Relaxed structures from a DFT study of Na on B's site in BN (F-43m)

They can include metastable forms and reference structures, such as a clean host or a free molecule. Learned potentials proposed many of the starting structures, and made any amorphous part.

A periodic cell (B139N140Na, charge +1, atomic moments summing to 2.3 μB), relaxed in r2SCAN:
280
Lattice="0 -10.829 -7.2194 10.829 7.2194 0 7.2194 0 10.829" pbc="T T T"
N 2.744 -8.087 -6.308
N 1.1 -9.73 -6.118
N 9.729 -4.709 -6.118
B 3.629 -9.017 -5.404
B 1.815 -7.2 -5.407
B 5.415 -7.22 -5.413
B 7.2 -5.424 -5.405
B 8.989 -3.617 -5.378
B 10.838 -1.768 -5.378
N 2.742 -9.918 -4.475
N 0.912 -8.085 -4.477
N 4.52 -8.12 -4.505
N 2.714 -6.309 -4.51
N 6.311 -6.321 -4.505
N 4.516 -4.511 -4.514
N 8.088 -4.522 -4.478
N 6.319 -2.706 -4.513
N 9.928 -2.708 -4.511
B 1.813 -9.014 -3.59
B 3.613 -7.217 -3.608
B 7.218 -7.224 -3.603
B 1.806 -5.414 -3.611
B 5.412 -5.414 -3.606
B 9.015 -5.425 -3.588
B 3.616 -3.611 -3.615
B 7.205 -3.605 -3.593
B 10.827 -3.61 -3.604
B 9.02 -1.8 -3.606
B 10.825 0.018 -3.593
N 2.71 -8.115 -2.7
N 6.318 -8.124 -2.703
N 4.512 -6.317 -2.707
N 8.118 -6.322 -2.697
N 2.715 -4.518 -2.712
N 6.312 -4.51 -2.702
N 9.924 -4.514 -2.704
N 4.523 -2.711 -2.713
N 8.12 -2.704 -2.705
N 11.729 -2.705 -2.708
N 6.318 -0.902 -2.709
N 9.924 -0.898 -2.705
N 8.12 0.902 -2.708
N 11.732 0.912 -2.699
B 3.608 -9.023 -1.804
B 5.415 -7.215 -1.808
B 3.614 -5.417 -1.805
B 7.218 -5.41 -1.803
B 10.829 -5.417 -1.802
B 1.815 -3.63 -1.815
B 5.417 -3.611 -1.801
B 9.023 -3.607 -1.802
B 12.629 -3.611 -1.808
B 3.632 -1.815 -1.815
B 7.22 -1.802 -1.802
B 10.825 -1.802 -1.803
B 5.418 0 -1.807
B 9.02 0.001 -1.802
B 12.631 0.005 -1.8
B 7.218 1.802 -1.807
B 10.826 1.808 -1.802
N 1.103 -1.104 -1.101
N 4.508 -8.115 -0.909
N 8.124 -8.123 -0.901
N 2.706 -6.312 -0.901
N 6.319 -6.31 -0.909
N 9.927 -6.318 -0.901
N 4.519 -4.518 -0.902
N 8.123 -4.511 -0.902
N 11.73 -4.513 -0.904
N 2.744 -2.743 -0.913
N 6.318 -2.707 -0.901
N 9.926 -2.706 -0.903
N 13.526 -2.706 -0.912
N 4.515 -0.905 -0.904
N 8.12 -0.901 -0.901
N 11.727 -0.899 -0.903
N 6.316 0.901 -0.903
N 9.924 0.905 -0.902
N 8.118 2.705 -0.903
N 11.732 2.709 -0.902
N 9.929 4.512 -0.9
B 5.405 -9.014 -0.021
B 3.605 -7.213 -0.002
B 7.224 -7.202 -0.016
B 5.419 -5.412 -0.002
B 9.028 -5.411 0
B 12.631 -5.417 -0.002
B 3.627 -3.625 0.005
B 7.221 -3.608 0.001
B 10.828 -3.609 -0.001
B 14.419 -3.613 -0.02
B 1.842 -1.842 -0.009
B 5.418 -1.806 0.002
B 9.023 -1.804 0.001
B 12.625 -1.803 -0.005
B 3.615 -0.003 0
B 7.219 -0.001 0.001
B 10.824 0.002 0
B 5.412 1.8 -0.002
B 9.02 1.802 0.001
B 12.632 1.806 0.003
B 7.201 3.591 -0.003
B 10.828 3.605 0.002
B 8.987 5.377 0.009
N 6.307 -8.085 0.866
N 4.507 -6.306 0.898
N 8.125 -6.314 0.9
N 11.731 -6.318 0.901
N 2.707 -4.511 0.904
N 6.318 -4.511 0.903
N 9.928 -4.51 0.901
N 13.534 -4.513 0.899
N 4.515 -2.71 0.905
N 8.122 -2.707 0.903
N 11.73 -2.706 0.9
N 15.303 -2.697 0.865
N 2.707 -0.901 0.901
N 6.317 -0.903 0.904
N 9.926 -0.902 0.903
N 13.525 -0.895 0.896
N 4.512 0.9 0.905
N 8.119 0.901 0.904
N 11.727 0.906 0.902
N 6.308 2.697 0.904
N 9.922 2.706 0.905
N 8.086 4.476 0.912
N 11.728 4.513 0.901
B 7.211 -8.985 1.766
B 5.404 -7.196 1.794
B 9.029 -7.215 1.8
B 7.222 -5.411 1.803
B 10.83 -5.412 1.801
B 5.418 -3.609 1.808
B 9.025 -3.608 1.804
B 12.631 -3.609 1.8
B 16.203 -3.601 1.765
B 3.614 -1.809 1.81
B 7.221 -1.806 1.806
B 10.827 -1.804 1.804
B 14.415 -1.793 1.792
B 1.84 0.009 1.842
B 5.416 -0.004 1.808
B 9.023 -0.002 1.805
B 12.626 0.006 1.804
B 7.215 1.797 1.807
B 10.826 1.803 1.807
B 14.434 1.81 1.807
B 9.013 3.588 1.817
B 12.635 3.607 1.81
B 10.819 5.379 1.843
N 6.112 -9.722 2.503
N 8.119 -8.122 2.709
N 6.315 -6.314 2.704
N 9.93 -6.316 2.704
N 4.511 -4.511 2.707
N 8.123 -4.512 2.706
N 11.734 -4.511 2.704
N 15.341 -4.509 2.709
N 6.319 -2.709 2.709
N 9.927 -2.707 2.706
N 13.535 -2.704 2.703
N 4.514 -0.905 2.711
N 8.122 -0.903 2.708
N 11.73 -0.901 2.706
N 15.304 -0.865 2.696
N 6.316 0.898 2.711
N 9.925 0.901 2.709
N 13.526 0.912 2.707
N 8.116 2.696 2.715
N 11.728 2.708 2.71
N 9.916 4.476 2.744
N 13.535 4.512 2.708
N 11.728 6.319 2.709
B 9.061 -8.989 3.62
B 7.219 -7.214 3.607
B 10.848 -7.202 3.605
B 5.412 -5.411 3.61
B 9.027 -5.413 3.605
B 12.637 -5.411 3.606
B 7.221 -3.611 3.609
B 10.831 -3.61 3.604
B 14.434 -3.607 3.607
B 5.417 -1.809 3.611
B 9.025 -1.806 3.608
B 12.632 -1.802 3.607
B 16.204 -1.765 3.6
B 3.627 -0.005 3.628
B 7.22 -0.005 3.611
B 10.829 0 3.609
B 14.42 0.022 3.611
B 5.42 1.802 3.615
B 9.024 1.797 3.615
B 12.629 1.809 3.612
B 10.83 3.593 3.63
B 14.439 3.608 3.611
B 12.636 5.41 3.615
N 8.124 -6.318 4.509
N 11.742 -6.309 4.512
N 6.316 -4.513 4.511
N 9.93 -4.513 4.508
N 13.538 -4.511 4.512
N 4.511 -2.709 4.511
N 8.123 -2.709 4.511
N 11.734 -2.708 4.507
N 15.342 -2.708 4.507
N 6.318 -0.906 4.515
N 9.928 -0.904 4.511
N 13.537 -0.899 4.509
N 17.148 -0.902 4.508
N 4.52 0.902 4.522
N 8.121 0.898 4.516
N 11.732 0.903 4.512
N 15.338 0.906 4.513
N 9.926 2.697 4.522
N 13.535 2.709 4.513
N 11.732 4.51 4.516
N 13.537 6.315 4.514
B 7.218 -5.417 5.409
B 10.834 -5.409 5.412
B 5.412 -3.611 5.412
B 9.026 -3.614 5.406
B 12.635 -3.607 5.412
B 7.22 -1.809 5.412
B 10.835 -1.806 5.406
B 14.436 -1.8 5.416
B 5.418 -0.004 5.418
B 9.027 -0.003 5.413
B 12.638 0.002 5.41
B 16.239 0.006 5.417
B 7.223 1.803 5.415
B 10.831 1.801 5.418
B 14.438 1.808 5.416
B 9.027 3.605 5.419
B 12.635 3.609 5.418
B 14.439 5.409 5.414
N 8.123 -4.522 6.306
N 6.316 -2.711 6.314
N 9.934 -2.713 6.306
N 8.125 -0.906 6.316
N 11.742 -0.903 6.307
N 15.341 -0.901 6.315
N 6.318 0.902 6.319
N 9.93 0.9 6.318
N 13.537 0.904 6.316
N 17.144 0.905 6.318
N 11.732 2.706 6.318
N 15.341 2.709 6.317
N 13.537 4.511 6.318
N 15.339 6.314 6.316
B 7.216 -3.629 7.2
B 9.036 -1.817 7.197
B 12.639 -1.803 7.214
B 7.222 -0.002 7.215
B 10.85 0.001 7.202
B 14.437 0.002 7.22
B 9.03 1.806 7.217
B 12.637 1.806 7.219
B 16.239 1.805 7.219
B 10.831 3.61 7.218
B 14.437 3.608 7.218
B 16.24 5.409 7.215
N 8.131 -2.745 8.084
N 6.32 -0.9 8.122
N 9.965 -0.913 8.085
N 8.12 0.898 8.124
N 11.735 0.903 8.119
N 9.927 2.706 8.122
N 13.537 2.708 8.121
N 17.143 2.706 8.12
N 15.341 4.512 8.121
B 7.23 -1.844 8.987
B 9.063 -0.012 8.988
B 10.834 1.807 9.02
B 12.634 3.609 9.02
B 16.238 3.606 9.021
B 14.434 5.411 9.019
N 9.928 0.898 9.929
N 11.733 2.708 9.925
N 13.535 4.51 9.924
Na 7.216 0.004 10.815

A periodic cell (B63N64Na, charge +1, net moment 3 μB), relaxed in HSE06:
128
Lattice="-7.2194 0 7.2194 0 7.2194 7.2194 -7.2194 7.2194 0" pbc="T T T"
B -1.848 1.846 0.002
B -3.61 3.609 0.01
B -5.373 5.372 0.002
B -3.612 1.807 1.809
B -5.412 3.607 1.809
B -1.808 3.61 1.809
B -3.608 5.41 1.809
N -2.708 2.706 2.707
N -4.513 4.511 2.707
N -6.32 6.319 2.707
N -8.12 8.118 2.707
B -3.607 0.007 3.61
B -5.41 1.808 3.607
B -1.807 1.806 3.613
B -7.212 3.612 3.609
B -3.61 3.609 3.611
B -0.009 3.606 3.609
B -9.027 5.411 3.621
B -5.414 5.412 3.613
B -1.81 5.409 3.607
B -7.22 7.218 3.614
B -3.613 7.21 3.61
B -5.413 9.025 3.621
N -4.513 2.706 4.512
N -6.315 4.511 4.512
N -2.708 4.511 4.512
N -8.123 6.316 4.513
N -4.513 6.313 4.511
N -9.927 8.123 4.511
N -6.317 8.121 4.513
N -8.124 9.926 4.512
B -7.222 1.847 5.376
B -3.607 1.807 5.413
B -9.03 3.624 5.412
B -5.412 3.612 5.413
B -1.808 3.606 5.413
B -10.814 5.409 5.413
B -7.218 5.415 5.416
B -3.614 5.411 5.413
B -12.592 7.217 5.376
B -9.023 7.221 5.416
B -5.416 7.217 5.416
B -1.848 7.219 5.376
B -7.222 9.021 5.416
B -3.626 9.028 5.412
B -5.41 10.812 5.412
B -7.218 12.59 5.376
N -6.322 2.705 6.319
N -8.123 4.513 6.316
N -4.513 4.511 6.314
N -9.925 6.315 6.316
N -6.318 6.316 6.316
N -2.706 6.32 6.319
N -11.733 8.117 6.318
N -8.122 8.12 6.317
N -4.514 8.122 6.316
N -9.927 9.926 6.314
N -6.317 9.924 6.316
N -8.118 11.731 6.319
B -7.221 3.614 7.221
B -3.61 3.609 7.212
B -9.024 5.414 7.223
B -5.416 5.415 7.219
B -10.825 7.218 7.221
B -7.22 7.218 7.221
B -3.615 7.219 7.221
B -9.024 9.022 7.219
B -5.416 9.023 7.223
B -12.607 9.051 7.231
B -7.219 10.823 7.222
B -9.052 12.605 7.231
N -8.12 2.705 8.117
N -9.927 4.51 8.124
N -6.317 4.513 8.121
N -11.732 6.318 8.118
N -8.123 6.316 8.121
N -4.513 6.316 8.122
N -9.926 8.12 8.121
N -6.318 8.121 8.121
N -2.707 8.118 8.118
N -8.122 9.924 8.121
N -4.512 9.926 8.124
N -11.708 9.95 8.128
N -9.951 11.706 8.128
N -6.319 11.732 8.118
N -13.355 8.303 8.306
N -8.304 13.354 8.305
B -5.413 3.619 9.029
B -7.222 5.414 9.024
B -3.62 5.411 9.029
B -9.024 7.216 9.024
B -5.416 7.221 9.024
B -10.819 9.025 9.029
B -7.218 9.023 9.024
B -9.027 10.818 9.029
B -12.607 7.229 9.056
B -14.429 9.051 9.057
B -7.23 12.605 9.057
B -9.052 14.428 9.056
N -8.125 4.511 9.926
N -9.927 6.314 9.927
N -6.317 6.315 9.925
N -8.123 8.121 9.925
N -4.512 8.123 9.926
N -9.927 9.926 9.925
N -6.315 9.925 9.927
N -11.732 11.731 9.925
N -11.706 8.125 9.952
N -13.533 9.951 9.952
N -8.126 11.705 9.952
N -9.953 13.531 9.952
B -5.411 5.408 10.815
B -7.22 7.218 10.823
B -9.029 9.029 10.814
B -10.829 10.828 10.829
N -8.119 6.32 11.733
N -9.953 8.13 11.705
N -6.321 8.117 11.733
N -11.732 9.925 11.73
N -8.13 9.952 11.705
N -13.529 11.704 11.705
N -9.927 11.731 11.73
N -11.706 13.527 11.705
N -8.337 8.335 13.324
N -13.324 13.322 13.325
N -9.954 9.953 13.531
N -11.705 11.704 13.531
Na -7.22 7.219 14.377

A periodic cell (B63N64Na, net moment 2 μB), relaxed in HSE06 with forces of up to 0.16 eV/Å left:
128
Lattice="-7.2194 0 7.2194 0 7.2194 7.2194 -7.2194 7.2194 0" pbc="T T T"
Na -7.22 7.219 0.109
N -2.707 2.706 2.702
N -4.513 4.512 2.702
N -6.321 6.32 2.699
N -8.118 8.117 2.699
B -1.808 1.808 3.61
B -3.61 3.609 3.607
B -0.003 3.616 3.612
B -5.412 5.409 3.61
B -7.22 7.218 3.61
B -3.603 7.216 3.613
B -5.408 9.031 3.622
N -4.513 2.706 4.508
N -6.317 4.512 4.508
N -2.708 4.512 4.508
N -8.123 6.316 4.508
N -4.514 6.315 4.507
N -9.926 8.122 4.508
N -6.316 8.121 4.507
N -8.123 9.925 4.508
B -3.611 1.803 5.411
B -5.415 3.607 5.411
B -1.805 3.61 5.41
B -7.22 5.413 5.414
B -3.609 5.415 5.411
B -9.026 7.219 5.414
B -5.414 7.218 5.414
B -7.22 9.024 5.414
N -6.319 2.708 6.317
N -8.121 4.511 6.313
N -4.513 4.512 6.311
N -9.926 6.316 6.313
N -6.317 6.316 6.313
N -2.708 6.317 6.317
N -11.732 8.119 6.317
N -8.122 8.121 6.313
N -4.513 8.121 6.313
N -9.926 9.925 6.31
N -6.319 9.925 6.313
N -8.12 11.729 6.317
B -5.378 1.842 7.215
B -7.218 3.61 7.218
B -3.61 3.609 7.207
B -9.024 5.413 7.218
B -5.415 5.415 7.217
B -1.843 5.375 7.215
B -10.829 7.22 7.217
B -7.22 7.218 7.218
B -3.611 7.216 7.217
B -9.025 9.022 7.217
B -5.416 9.024 7.218
B -7.222 10.828 7.218
N -8.118 2.708 8.114
N -9.926 4.511 8.117
N -6.315 4.514 8.12
N -11.73 6.32 8.115
N -8.121 6.317 8.117
N -4.514 6.314 8.121
N -9.925 8.122 8.12
N -6.318 8.121 8.117
N -2.71 8.116 8.115
N -8.125 9.923 8.119
N -4.513 9.925 8.118
N -11.703 9.955 8.126
N -9.956 11.701 8.126
N -6.321 11.729 8.115
N -13.315 8.343 8.334
N -8.344 13.313 8.335
B -9.025 3.612 9.021
B -5.41 3.624 9.029
B -10.826 5.412 9.021
B -7.221 5.416 9.024
B -3.625 5.407 9.028
B -9.022 7.217 9.024
B -5.418 7.219 9.024
B -10.815 9.029 9.028
B -7.219 9.022 9.024
B -3.613 9.024 9.021
B -9.03 10.813 9.028
B -5.415 10.825 9.021
B -7.213 1.849 9.057
B -12.59 7.225 9.056
B -1.849 7.213 9.056
B -7.227 12.588 9.057
N -8.124 4.512 9.922
N -9.927 6.315 9.922
N -6.316 6.315 9.922
N -8.123 8.122 9.922
N -4.513 8.121 9.922
N -9.926 9.925 9.924
N -6.316 9.924 9.923
N -11.733 11.731 9.924
N -11.704 8.127 9.95
N -13.531 9.954 9.951
N -8.129 11.702 9.951
N -9.956 13.529 9.95
B -9.02 5.418 10.831
B -5.413 5.411 10.825
B -7.22 7.218 10.831
B -3.617 7.221 10.832
B -9.026 9.026 10.825
B -5.419 9.018 10.831
B -10.829 10.828 10.829
B -7.218 10.821 10.831
B -9.032 12.626 10.841
N -8.119 6.32 11.726
N -9.954 8.124 11.701
N -6.321 8.117 11.726
N -11.731 9.926 11.728
N -8.123 9.953 11.702
N -13.536 11.703 11.702
N -9.928 11.73 11.729
N -11.705 13.533 11.701
B -9.034 7.251 12.616
B -10.833 9.028 12.629
B -7.252 9.033 12.615
B -12.63 10.824 12.629
B -9.029 10.832 12.628
B -14.407 12.623 12.615
B -10.826 12.629 12.629
B -12.625 14.406 12.615
N -8.285 8.284 13.371
N -13.374 13.372 13.371
N -9.954 9.953 13.532
N -11.705 11.703 13.532
B -9.044 9.042 14.395
B -10.83 10.828 14.431
B -12.615 12.614 14.395

A periodic cell (B63N64Na, charge -2), relaxed in HSE06:
128
Lattice="-7.2194 0 7.2194 0 7.2194 7.2194 -7.2194 7.2194 0" pbc="T T T"
Na -7.22 7.219 0.005
N -2.706 2.704 2.703
N -4.515 4.513 2.703
N -6.323 6.321 2.707
N -8.117 8.115 2.707
B -3.61 3.609 3.609
B -5.422 5.42 3.605
B -7.22 7.218 3.6
B -9.018 9.016 3.605
N -4.514 2.705 4.511
N -6.318 4.513 4.511
N -2.706 4.512 4.512
N -8.124 6.314 4.512
N -4.514 6.317 4.512
N -9.926 8.12 4.511
N -6.316 8.123 4.512
N -8.122 9.924 4.511
B -5.421 3.605 5.421
B -7.221 5.412 5.413
B -3.606 5.42 5.42
B -9.026 7.217 5.413
B -5.414 7.22 5.413
B -10.834 9.017 5.42
B -7.219 9.025 5.413
B -9.018 10.832 5.421
N -6.321 2.708 6.32
N -8.123 4.513 6.314
N -4.514 4.513 6.315
N -9.925 6.315 6.314
N -6.318 6.317 6.316
N -2.71 6.32 6.32
N -11.73 8.117 6.319
N -8.122 8.12 6.316
N -4.515 8.122 6.314
N -9.926 9.924 6.315
N -6.316 9.924 6.314
N -8.118 11.728 6.32
B -7.219 3.599 7.219
B -9.026 5.412 7.218
B -5.413 5.411 7.221
B -10.839 7.219 7.219
B -7.22 7.219 7.219
B -3.601 7.218 7.22
B -9.027 9.026 7.221
B -5.414 9.025 7.218
B -10.83 10.828 7.229
B -7.221 10.837 7.219
B -12.62 9.037 7.266
B -9.039 12.619 7.267
N -8.117 2.709 8.115
N -9.926 4.513 8.12
N -6.316 4.513 8.122
N -11.73 6.322 8.115
N -8.122 6.317 8.12
N -4.514 6.314 8.121
N -9.925 8.123 8.121
N -6.318 8.12 8.12
N -2.71 8.115 8.115
N -8.124 9.924 8.122
N -4.514 9.924 8.119
N -11.699 9.958 8.121
N -9.96 11.698 8.121
N -6.323 11.728 8.114
N -13.354 8.304 8.302
N -8.305 13.352 8.302
B -9.018 3.604 9.017
B -10.834 5.42 9.017
B -7.218 5.412 9.026
B -9.027 7.221 9.026
B -5.413 7.216 9.026
B -12.621 7.267 9.038
B -14.391 9.037 9.037
B -10.827 9.03 9.032
B -7.222 9.025 9.026
B -3.605 9.017 9.017
B -12.627 10.83 9.031
B -9.032 10.826 9.031
B -5.422 10.833 9.017
B -10.832 12.626 9.032
B -7.268 12.619 9.037
B -9.039 14.39 9.038
N -8.122 4.513 9.923
N -9.925 6.316 9.923
N -6.316 6.314 9.923
N -8.124 8.122 9.923
N -4.514 8.121 9.923
N -9.928 9.926 9.926
N -6.318 9.925 9.923
N -11.732 11.73 9.926
N -11.699 8.122 9.958
N -13.536 9.958 9.958
N -8.123 11.698 9.958
N -9.96 13.534 9.958
B -9.018 5.42 10.834
B -10.829 7.228 10.829
B -7.22 7.219 10.839
B -12.628 9.03 10.832
B -9.031 9.03 10.827
B -5.422 9.017 10.833
B -14.43 10.828 10.829
B -10.83 10.828 10.83
B -7.23 10.828 10.829
B -12.628 12.627 10.827
B -9.032 12.626 10.832
B -10.83 14.428 10.829
N -8.118 6.321 11.726
N -9.959 8.122 11.698
N -6.322 8.117 11.727
N -11.731 9.926 11.73
N -8.123 9.957 11.698
N -13.536 11.699 11.698
N -9.928 11.729 11.73
N -11.7 13.534 11.699
B -9.038 7.265 12.621
B -10.832 9.03 12.628
B -7.267 9.036 12.621
B -12.628 10.826 12.627
B -9.031 10.83 12.628
B -14.392 12.62 12.621
B -10.827 12.626 12.628
B -12.622 14.391 12.621
N -8.303 8.301 13.353
N -13.357 13.355 13.353
N -9.959 9.957 13.534
N -11.7 11.698 13.534
B -9.037 9.036 14.39
B -10.829 10.828 14.429
B -12.622 12.621 14.39

A periodic cell (B63N64Na, charge -1, net moment 1 μB), relaxed in HSE06 with forces of up to 0.33 eV/Å left:
128
Lattice="-7.2194 0 7.2194 0 7.2194 7.2194 -7.2194 7.2194 0" pbc="T T T"
B -1.806 3.606 1.8
B -3.613 5.412 1.8
N -2.709 2.703 2.702
N -4.515 4.51 2.702
N -6.321 6.321 2.701
N -8.116 8.116 2.701
B -1.806 1.8 3.606
B -3.612 3.607 3.608
B -0.002 3.614 3.616
B -5.419 5.412 3.606
B -7.22 7.218 3.606
B -3.605 7.217 3.615
B -5.409 9.03 3.628
N -4.515 2.703 4.508
N -6.317 4.509 4.509
N -2.708 4.512 4.509
N -8.124 6.316 4.511
N -4.513 6.311 4.508
N -9.928 8.121 4.508
N -6.317 8.12 4.512
N -8.126 9.925 4.509
B -3.613 1.8 5.413
B -5.419 3.605 5.412
B -7.22 5.41 5.411
B -3.605 5.417 5.42
B -9.028 7.219 5.412
B -5.412 7.215 5.414
B -7.222 9.025 5.413
B -9.021 10.834 5.418
B -5.413 10.824 5.41
N -6.322 2.704 6.32
N -8.124 4.511 6.313
N -4.515 4.508 6.312
N -9.927 6.314 6.314
N -6.319 6.315 6.314
N -2.709 6.317 6.315
N -11.735 8.117 6.32
N -8.122 8.12 6.314
N -4.516 8.119 6.312
N -9.928 9.924 6.312
N -6.32 9.922 6.313
N -8.121 11.728 6.316
B -5.373 1.845 7.218
B -7.22 3.606 7.219
B -3.605 3.614 7.217
B -9.028 5.41 7.219
B -5.413 5.414 7.218
B -10.832 7.218 7.218
B -7.221 7.217 7.219
B -3.604 7.213 7.215
B -9.026 9.024 7.218
B -5.414 9.024 7.217
B -7.224 10.834 7.216
B -9.036 12.621 7.25
Na -14.373 7.286 7.299
N -8.117 2.704 8.115
N -9.929 4.508 8.119
N -6.316 4.513 8.12
N -11.734 6.321 8.114
N -8.123 6.314 8.118
N -4.517 6.313 8.12
N -9.925 8.121 8.121
N -6.32 8.12 8.117
N -2.711 8.111 8.112
N -8.125 9.921 8.118
N -4.515 9.923 8.12
N -11.704 9.955 8.128
N -9.959 11.697 8.123
N -6.326 11.727 8.113
N -8.295 13.362 8.283
N -13.294 8.363 8.361
B -5.409 3.626 9.032
B -7.221 5.413 9.027
B -9.025 7.216 9.026
B -5.416 7.217 9.024
B -10.812 9.029 9.031
B -7.222 9.023 9.025
B -3.609 9.014 9.015
B -9.03 10.822 9.027
B -5.424 10.829 9.015
B -10.835 12.627 9.027
B -7.271 12.608 9.031
B -9.049 14.387 9.031
B -7.217 1.848 9.067
B -12.59 7.219 9.066
N -8.126 4.509 9.923
N -9.93 6.313 9.923
N -6.318 6.313 9.921
N -8.126 8.12 9.921
N -4.515 8.119 9.922
N -9.928 9.925 9.925
N -6.318 9.923 9.922
N -11.732 11.73 9.925
N -11.703 8.127 9.954
N -13.531 9.955 9.954
N -8.126 11.699 9.954
N -9.959 13.531 9.953
B -9.019 5.419 10.833
B -7.224 7.215 10.834
B -9.03 9.026 10.826
B -5.424 9.013 10.829
B -10.83 10.827 10.83
B -7.23 10.825 10.826
B -12.633 12.627 10.826
B -9.031 12.626 10.831
B -10.832 14.428 10.827
N -8.121 6.317 11.727
N -9.959 8.121 11.698
N -6.325 8.113 11.725
N -11.733 9.925 11.729
N -8.125 9.953 11.699
N -13.537 11.698 11.699
N -9.929 11.729 11.728
N -11.705 13.532 11.698
B -9.033 7.254 12.623
B -10.833 9.026 12.629
B -7.27 9.028 12.611
B -9.032 10.829 12.626
B -14.404 12.623 12.623
B -10.829 12.626 12.626
B -12.63 14.386 12.611
N -8.289 8.281 13.366
N -13.378 13.369 13.367
N -9.957 9.953 13.531
N -11.704 11.7 13.531
B -9.046 9.028 14.387
B -10.833 10.824 14.427
B -12.631 12.612 14.386

A periodic cell (B63N64Na, charge +2), relaxed in HSE06:
128
Lattice="-7.2194 0 7.2194 0 7.2194 7.2194 -7.2194 7.2194 0" pbc="T T T"
B -1.849 1.847 0.007
B -3.61 3.609 0.015
B -5.372 5.369 0.007
B -1.847 0.004 1.846
B -3.616 1.81 1.812
B -0.008 1.844 1.845
B -5.409 3.602 1.812
B -1.811 3.615 1.812
B -7.215 5.371 1.846
B -3.605 5.407 1.812
B -5.375 7.21 1.845
N -2.708 2.707 2.706
N -4.512 4.511 2.706
N -6.32 6.318 2.704
N -8.12 8.118 2.704
B -3.609 0.013 3.61
B -5.409 1.809 3.605
B -1.812 1.81 3.615
B -7.206 3.61 3.61
B -3.61 3.608 3.61
B -0.015 3.608 3.61
B -9.027 5.411 3.627
B -5.409 5.407 3.616
B -1.812 5.407 3.604
B -7.22 7.218 3.619
B -3.611 7.203 3.61
B -5.412 9.026 3.628
N -4.512 2.707 4.51
N -6.314 4.511 4.511
N -2.709 4.51 4.51
N -8.122 6.316 4.511
N -4.513 6.313 4.511
N -9.927 8.124 4.511
N -6.317 8.121 4.511
N -8.125 9.926 4.511
B -5.371 0.004 5.37
B -7.216 1.848 5.37
B -3.605 1.81 5.408
B -9.028 3.626 5.412
B -5.409 3.614 5.408
B -1.812 3.603 5.408
B -10.812 5.411 5.412
B -7.217 5.416 5.418
B -3.616 5.407 5.408
B -0.009 5.37 5.372
B -9.022 7.221 5.418
B -5.417 7.216 5.418
B -1.849 7.21 5.372
B -7.222 9.021 5.418
B -3.627 9.027 5.413
B -5.412 10.811 5.413
N -6.321 2.705 6.318
N -8.122 4.512 6.316
N -4.513 4.511 6.313
N -9.927 6.316 6.316
N -6.317 6.316 6.315
N -2.707 6.319 6.317
N -11.734 8.117 6.318
N -8.123 8.121 6.315
N -4.513 8.121 6.316
N -9.927 9.925 6.313
N -6.317 9.925 6.316
N -8.12 11.731 6.317
B -5.376 1.843 7.209
B -7.22 3.619 7.22
B -3.61 3.609 7.202
B -9.022 5.416 7.222
B -5.417 5.417 7.217
B -1.844 5.374 7.208
B -10.82 7.218 7.22
B -7.22 7.219 7.219
B -3.62 7.219 7.22
B -9.022 9.021 7.217
B -5.418 9.021 7.223
B -7.22 10.818 7.22
N -8.12 2.705 8.118
N -9.927 4.511 8.123
N -6.317 4.512 8.12
N -11.733 6.318 8.118
N -8.122 6.316 8.12
N -4.513 6.316 8.12
N -9.926 8.121 8.12
N -6.318 8.121 8.12
N -2.707 8.118 8.118
N -8.123 9.925 8.12
N -4.513 9.925 8.123
N -11.708 9.95 8.131
N -9.95 11.708 8.131
N -6.32 11.731 8.117
N -13.33 8.328 8.327
N -8.329 13.329 8.326
B -5.413 3.626 9.028
B -7.222 5.416 9.022
B -3.626 5.413 9.028
B -9.022 7.216 9.022
B -5.418 7.221 9.022
B -10.812 9.025 9.027
B -7.217 9.021 9.022
B -9.026 10.812 9.028
N -8.124 4.512 9.925
N -9.927 6.314 9.925
N -6.317 6.316 9.924
N -11.708 8.13 9.95
N -8.123 8.121 9.924
N -4.513 8.123 9.925
N -9.926 9.926 9.926
N -6.315 9.925 9.926
N -11.732 11.731 9.926
N -13.528 9.95 9.95
N -8.129 11.706 9.95
N -9.951 13.528 9.95
B -5.412 5.411 10.813
B -7.22 7.218 10.819
B -9.027 9.027 10.813
B -10.829 10.828 10.829
N -8.119 6.319 11.731
N -9.951 8.13 11.706
N -6.321 8.117 11.732
N -11.731 9.926 11.731
N -8.129 9.952 11.705
N -13.529 11.706 11.706
N -9.927 11.73 11.73
N -11.706 13.528 11.705
N -8.334 8.332 13.325
N -13.326 13.323 13.325
N -9.952 9.951 13.528
N -11.707 11.706 13.528
Na -7.219 7.218 14.426
